{"formula": "tetragonal TiCoNiSi2", "sg": "I-4m2", "case": "(100) slab, d_slab = 3.6 Å", "xc": "LDA", "near-Fermi-level density of states (DOS, window half-width ≈ 0.2 eV) [states/eV per atom]": 0.791}
{"formula": "tetragonal SnHfO4", "sg": "I41md", "case": "(110) slab, d_slab = 7.3 Å", "xc": "GGA-PBE", "electron affinity (EA) [eV]": 5.47}
{"formula": "hexagonal CaMg2", "sg": "P63/mmc", "xc": "WC", "near-Fermi-level density of states (DOS, window half-width ≈ 0.4 eV) [states/eV per atom]": 0.658}
{"formula": "rhombohedral ordered In0.4Ga0.6As", "sg": "R3m", "xc": "optB88-vdW", "theoretical energy band gap [eV]": 0.00, "expt.": "In0.4Ga0.6As (alloy, F-43m): band gap = 0.9 eV (polycrystal, direct, n-type, extrapolated to 0 K, optical absorption)"}
{"formula": "Bi4S3Se3", "sg": "Pm", "xc": "HSE06@PBE", "theoretical maximum gap around the Fermi energy [eV]": 1.596, "theoretical HOMO-LUMO energy gap ΔE_HL [eV]": 1.596}
{"formula": "tetragonal ordered MgSe0.25Te0.75", "sg": "P-4m2", "case": "Cl replacing Se, 1 of 4 replaced", "xc": "GGA-PBEsol", "remark": "doubtful", "total spin magnetic moment of the cell [μB]": 0.126, "maximum local spin moment [μB]": 0.003}
{"formula": "cubic CuGaAl", "sg": "F-43m", "case": "(110) slab, d_slab = 8.1 Å", "xc": "GGA-PBEsol", "remark": "doubtful", "near-Fermi-level density of states (DOS, window half-width ≈ 0.2 eV) [states/eV per atom]": 0.472}
{"formula": "CoCu2", "sg": "I4/mmm", "case": "(110) surface, 8.7 Å film", "xc": "GGA-PBEsol", "average nearest-neighbor distance ⟨d_NN⟩ [Å]": 2.416, "slab thickness between the outermost nuclei [Å]": 6.965, "shortest interatomic distance d_min [Å]": 2.313}
{"formula": "hexagonal MoRu", "sg": "P-6m2", "case": "(11-20) slab, d_slab = 8.2 Å", "xc": "GGA-PBE", "workfunction [eV]": 4.23}
{"formula": "tetragonal GaPO4", "sg": "I-4", "case": "(100) slab, d_slab = 4.9 Å", "xc": "r²SCAN", "ionisation energy [eV]": 8.58}
{"formula": "orthorhombic Fe2PtNi", "sg": "Pmmm", "xc": "GGA-PBEsol", "near-Fermi-level density of states (DOS, window half-width ≈ 0.2 eV) [states/eV per atom]": 0.625, "average electron speed at the Fermi level [10⁵ m/s]": 4.066, "spin polarization near the Fermi level [%]": -41.98, "maximum local spin moment [μB]": 2.691}
{"formula": "fcc Cd", "case": "(111) slab, d_slab = 7.6 Å", "xc": "PW91", "remark": "doubtful: it includes the strain energy of another functional's geometry", "surface energy γ [J m-2]": 0.22, "expt.": "Cd (phase not stated): mean surface energy = 0.67 J/m² (573 K)"}
{"formula": "orthorhombic LaBi2", "sg": "Cmce", "xc": "GGA-PBE", "remark": "doubtful", "near-Fermi-level density of states (DOS, window half-width ≈ 0.4 eV) [states/eV per atom]": 0.461}
{"formula": "GeSi3", "sg": "C2/m", "case": "(100) surface, 12.7 Å film, hydrogen-capped", "xc": "GGA-PBEsol", "film thickness t between the outermost non-hydrogen atom centers [Å]": 10.24, "minimum pair distance r_min (H atoms omitted) [Å]": 2.344}
{"formula": "rhombohedral BiSbI6", "sg": "R3", "xc": "r²SCAN+D3(BJ)", "remark": "doubtful: it includes the strain energy of another functional's geometry", "enthalpy of formation [eV/atom]": -0.72}
{"formula": "trigonal TaW3S4Se4", "sg": "P3m1", "case": "neutral antisite Ta on the W sublattice (next to 6 Se), cell size N_atoms = 36", "xc": "PBE+D3(BJ)", "remark": "doubtful", "near-Fermi-level density of states (DOS, window half-width ≈ 0.4 eV) [states/eV per atom]": 0.282}
{"formula": "trigonal InGaAlSb3", "sg": "P3m1", "case": "Cd replacing In, (0001) biaxial strain ε_∥ = +1% (ordered-cell indexing), 1 of 4 sublattice sites", "xc": "AM05", "remark": "doubtful: it includes the strain energy of another functional's geometry", "ΔE_sub [eV]": 0.67}
{"formula": "NaAlSi2O6 jadeite", "xc": "GGA-PBEsol", "hole eff. mass (directional harmonic avg.) [m_e]": 2.574}
{"formula": "CuTe2Cl", "sg": "P21/c", "case": "sheet, 1 layer", "xc": "LDA", "electron effective mass [m_e]": 1.57}
{"formula": "AsP", "sg": "C2", "case": "sheet, 3 layers", "xc": "PBE+D3(BJ)", "cleavage energy [J m-2]": 0.69}
{"formula": "orthorhombic PdS2", "sg": "Pbca", "case": "free-standing 2D crystal, N = 4 layers", "xc": "rev-vdW-DF2", "average nearest-neighbor distance ⟨d_NN⟩ [Å]": 2.190, "thickness between the outermost atoms [Å]": 12.52, "average layer-to-layer distance [Å]": 3.739}
{"formula": "monoclinic Ta2WMoN4", "sg": "Cm", "xc": "GGA-PBEsol", "atomic volume [Å³ per atom]": 12.3}
{"formula": "trigonal ordered CdS0.5Te0.5", "sg": "P3m1", "case": "(11-20) slab, d_slab = 4.3 Å", "xc": "PBE+D3(BJ)", "electron affinity (EA) [eV]": 3.16}
{"formula": "3R-MoSe2", "sg": "R3m", "case": "sheet, 2 layers", "xc": "HSE06@PBE", "theoretical energy band gap [eV]": 1.60, "expt.": "MoSe2 (3-layer polytype, R3m): optical gap = 1.4 eV (nanostructure, 2 layers, 4 K, photoluminescence)"}